Zn4TiZr5 (space group P4/mmm, no. 123)
functional: r2SCAN
calculated Eg: 0.00 eV

In3Ti2Hf3 (space group P6_3/mcm, no. 193), (11-20) slab, 8.2 Å film
functional: r²SCAN+SOC
calculated Eg: 0.00 eV

CdPb4S5 (space group Immm, no. 71), (100) slab, 8.2 Å film
functional: HISS
remark: doubtful: the cells may differ in a second way, such as a distortion that only some of them made, so their differences needn't come from the stated change
calculated Eg: 2.30 eV

Ca5Sr4Ba4 (space group I4/m, no. 87), (101) slab, 16.5 Å film
functional: r2SCAN
calculated Eg: 0.00 eV

Pb2SeTe (space group Pmn21), (100) surface, 9.1 Å film
functional: r2SCAN
calculated Eg: 1.07 eV
experiment: bulk PbSe0.5Te0.5 (alloy, Fm-3m): band gap 0.3 eV (300 K, optical gap)

Sr2ScBiO6 (space group R-3), (11-20) surface, 5.8 Å film
functional: PBEsol
calculated Eg: 1.42 eV

Pd3Au3Cu2 (space group Immm), (100) surface, 9.8 Å film
functional: HSE12
calculated Eg: 0.00 eV

AlGaNP (space group Pmc2_1, no. 26), (110) slab, 6.1 Å film
functional: HISS
calculated Eg: 3.70 eV

RhHfSi, (100)-oriented slab, about 13 Å thick, with Zr for the outermost Hf
functional: HSE06
calculated Eg: 0.00 eV

Al2Ni4Hf4SbAs (space group I-4, no. 82)
functional: DSH
calculated Eg: 0.31 eV

Mo4WS5Se5 (space group Cm, no. 8)
functional: rev-vdW-DF2
calculated Eg: 0.86 eV

TlOsOCl4 (space group C2/m, no. 12), free-standing 2D crystal, 2 layers
functional: HSE06
calculated Eg: 0.00 eV

full-Heusler SnPd2Hf
functional: r²SCAN+rVV10
calculated Eg: 0.00 eV

SrCaCl4 (space group Cmmm)
functional: HSE06
calculated Eg: 6.69 eV

Pb3Yb (space group Pm-3m, no. 221)
functional: HISS+SOC
calculated Eg: 0.00 eV
experiment: band gap 0 eV (L1_2, a metal, no gap)

Ti5RhPd4 (space group P4/mmm)
functional: HSE06
calculated Eg: 0.00 eV

RhCa2N2 (space group I4/mmm, no. 139), (001) slab, 12.2 Å film
functional: HSE06
calculated Eg: 0.00 eV

PdMgF4, (010)-oriented slab, about 13 Å thick ({110} on the underlying tetragonal axes)
functional: PBEsol
calculated Eg: 0.00 eV

Ga2SiSe (space group I-42d)
functional: HSE06
calculated Eg: 1.81 eV

Hg3ZnMg4F8 (space group R-3m, no. 166)
functional: HSE06
calculated Eg: 0.00 eV

Cu2SrSiS4 (space group I-42m, no. 121), (100) slab, 15.3 Å film
functional: PBEsol
calculated Eg: 1.41 eV
experiment: bulk Cu2SrSiS4 (trigonal): band gap 3.04 eV

Mn2CrCGe (space group I4/mcm)
functional: HSE03
calculated Eg: 0.00 eV

MnP-type VS
functional: vdW-DF-C09
calculated Eg: 0.00 eV

SnNi6Se2 (space group I4mm, no. 107), (100) slab, 5.5 Å film
functional: HSE06
calculated Eg: 0.00 eV